r2SCAN meta-GGA predicts that the (110) facet of tetragonal Mn4Co3Ni [P4/mmm] (6.0 Å thick) has a work function of 4.34 eV.
optPBE-vdW predicts that the (100) facet of tetragonal InAu7Ge2 [I4/mmm] (8.7 Å thick) (remark: doubtful: the cells may differ in a second way, such as a distortion that only some of them made, so their differences needn't come from the stated change) has a work function of 4.68 eV.
mBEEF gives a sheet of monoclinic ScTeSe4 [C2/m] (2 monolayers) a work function of 6.24 eV.
HSE06 hybrid DFT gives the (010) facet of orthorhombic In2Al [Fddd] (9.7 Å thick) a work function of 4.01 eV.
r2SCAN meta-GGA predicts that the (100) facet of tetragonal Sr2Pd4P3 [I-4m2] (8.4 Å thick) has a work function of 3.74 eV.
r2SCAN meta-GGA predicts that the (100) facet of tetragonal LaNiSiN [P4/nmm] (9.5 Å thick) has a work function of 3.00 eV.
GGA-PBEsol predicts that the (100) facet of tetragonal LaTi2Ga4 [I4/mmm] (3.4 Å thick) has a work function of 4.48 eV.
r2SCAN+rVV10 predicts that the (110) facet of tetragonal InAl5 [P4/mmm] (4.2 Å thick) has a work function of 4.42 eV.
r2SCAN meta-GGA gives a sheet of WReSe4 a work function of 4.35 eV.
rVV10 gives a sheet of ZrSeTe [Cm] (1 layer) a work function of 5.05 eV.
rev-vdW-DF2 predicts that the (101) surface of Ag9Cu [P4/m] (13.5 Å film) has a work function of 4.44 eV.
r2SCAN meta-GGA gives the (100) facet of orthorhombic Cu2ZnO3 [Pmmn] (5.9 Å thick) a work function of 4.64 eV.
HSE06 hybrid DFT predicts that a (001) film of CoRh2Te4 (thickness ≈ 12 Å, indices referred to the ordered cell, S substituted for the outermost Te) has a work function of 5.27 eV.
r2SCAN+SOC gives the (001) facet of tetragonal PtCu4 [I4/m] (5.5 Å thick) (remark: doubtful: the k-mesh, or the interpolation on it, may be too coarse) a work function of 4.91 eV.
As measured, GaS (P63/mmc) has a work function of 5.8 eV (ultraviolet photoemission in ultrahigh vacuum). DFT-LDA gives the (010) surface of GaS [Pnnm] (9.3 Å film) a work function of 4.94 eV.
HSE06 hybrid DFT gives the (010) facet of orthorhombic Y6PtZn5 [Cmmm] (7.4 Å thick) a work function of 3.62 eV.
GGA-PBEsol gives a (010) film of AuAsTe (about 8 Å thick (on the ordered crystal's own axes)) a work function of 4.57 eV.
r2SCAN+SOC predicts that the (010) surface of V3Mo [Cmcm] (8.4 Å film) has a work function of 4.70 eV.
BEEF-vdW predicts that the (100) facet of tetragonal MnNi3 [I4/mmm] (7.0 Å thick) (remark: not the ground state) has a work function of 4.77 eV.
HSE06 hybrid DFT gives a (0001) film of Ag3Cu (about 9 Å thick) (remark: doubtful) a work function of 4.38 eV.
GGA-PBEsol predicts that the (100) surface of PrCu2Sn2 [P4/nmm] (6.6 Å film) has a work function of 3.76 eV.
GGA-PBEsol predicts that the (110) surface of NbWMo [I4mm] (11.2 Å film) has a work function of 4.57 eV.
GGA-PBEsol predicts that the (110) surface of NbRu3Co2Al4 [P4mm] (8.5 Å film) has a work function of 4.71 eV.
DFT-LDA predicts that the (100) surface of CrB-type ScSi [Cmcm] (5.9 Å film) has a work function of 4.11 eV.